MgAgAs-type LuAuSn / DFT (PBE) / unit-cell parameter a 6.659 angstrom / crystal density 11.04 g/cm^3 / average nearest-neighbor distance ⟨dNN⟩ 2.883 angstrom / mean bond length at the Lu site for 4-fold coordination 2.883 angstrom [expt.: a = 6.565 Å (diffraction)]